* MoCdRbF6 in Imma, orthorhombic: HSE06 hybrid DFT calculated minimum direct band gap 3.19 eV
* AlSbSe3 in Cmc21: HSE06 hybrid DFT calculated minimum direct band gap 2.15 eV, calculated fundamental gap including spin–orbit effects 1.86 eV, calculated lowest direct energy gap with spin–orbit effects 2.04 eV
* BaNb2O6 (barium metaniobate) in Pmma, orthorhombic: HSE06 hybrid DFT calculated minimum direct band gap 3.89 eV, calculated fundamental gap including spin–orbit effects 3.26 eV [experiment: BaNb2O6 (C2221): band gap 3.84 eV (powder, diffuse reflectance), band gap 3.77 eV (powder, diffuse reflectance)]
* PuLaNa2S4 in P2/m, monoclinic: HSE06 hybrid DFT calculated minimum direct band gap 2.27 eV
* B3S3Br3 in P21/c: HSE06 hybrid DFT calculated minimum direct band gap 4.48 eV, calculated fundamental gap including spin–orbit effects 4.36 eV
* AlFeLa2O6 in R-3, rhombohedral: r2SCAN+U calculated minimum direct band gap 2.67 eV
* MnBiKBr6 in P-31c, trigonal: HSE06 hybrid DFT calculated minimum direct band gap 4.31 eV, calculated fundamental gap including spin–orbit effects 3.31 eV
* Cs4CrCl6 in P4/mnc: r2SCAN+U+rVV10 calculated minimum direct band gap 1.56 eV
* SnCuDy3S7 in P63, hexagonal: HSE06 hybrid DFT (remark: 4f levels left out) calculated minimum direct band gap 2.53 eV, calculated fundamental gap including spin–orbit effects 2.51 eV, calculated lowest direct energy gap with spin–orbit effects 2.51 eV
* Au2(Se6)(AsF6)2 in P-1: r2SCAN+rVV10 calculated minimum direct band gap 1.56 eV, calculated fundamental gap including spin–orbit effects 1.35 eV
* Ge3Te2Se in Pmmn, orthorhombic: GW (G₀W₀@HSE06) calculated minimum direct band gap 0.65 eV, VBM quasiparticle weight Z 0.78, quasiparticle residue at the bottom of the conduction band 0.78, calculated fundamental gap including spin–orbit effects 0.49 eV, calculated lowest direct energy gap with spin–orbit effects 0.57 eV
* BiAgCsF6 in P1, triclinic: HSE06 hybrid DFT calculated minimum direct band gap 2.90 eV, calculated fundamental gap including spin–orbit effects 2.80 eV